KAg2SbS3 (P-1): theory against experiment

### Volume
| source | value | notes |
|---|---|---|
| DFT (PBEsol) | 23.95 Å³/atom | calculated |
| BEEF-vdW | 26.68 Å³/atom | calculated |
| BLYP | 28.46 Å³/atom | calculated |
| AM05 | 24.65 Å³/atom | calculated |
| PBE0 | 25.66 Å³/atom | calculated |
| hybrid DFT (HSE06) | 25.61 Å³/atom | calculated |
| SCAN | 24.81 Å³/atom | calculated |
| r2SCAN+D3 | 24.18 Å³/atom | calculated |
| DFT (PBE) | 25.98 Å³/atom | calculated |
| r2SCAN-L | 25.18 Å³/atom | calculated |
| DFT (r2SCAN) | 25.09 Å³/atom | calculated |
| PBE+D3 | 23.9 Å³/atom | calculated |
| DFT (LDA) | 22.65 Å³/atom | calculated |
| r2SCAN+D4 | 24.47 Å³/atom | calculated |
| measured | 24.70 Å³/atom | 293 K, diffraction |